Benchmark for GdAu4Al8Si (I4/mmm)

### Lattice constant c
| source | value | notes |
|---|---|---|
| PBE+U | 28.94 Å | calculated |
| experiment | 28.627 Å | X-ray diffraction |

### Lattice constant a
| source | value | notes |
|---|---|---|
| PBE+U | 6.02 Å | calculated |
| experiment | 5.979 Å | X-ray diffraction |